DFT results

formula	space group	case	experiment	theory	V/N [Å^3/atom]
SrBS3	P-1	no spin	-	DFT (r2SCAN)	25.2
ScHf(CN2)2N	P2_1/m, #11	-	-	r²SCAN+rVV10	12.2
Ni3HfO5	Pmma	-	-	r²SCAN+U	10.8
ε-FeO(OH)	Pmn2_1, #31	-	volume 8.19 Å³/atom (diffraction)	r²SCAN+U+rVV10	8.2
SrMnWO6	F-43m, #216	-	-	r²SCAN+U	12.1
BaPt2O5	C2/c	-	-	DFT (r2SCAN)	15.4
Y2WN4	Pnma, #62	spin polarization neglected	-	DFT (r2SCAN)	15.4
YAl3S6	P-31m	-	-	r²SCAN+rVV10	22.3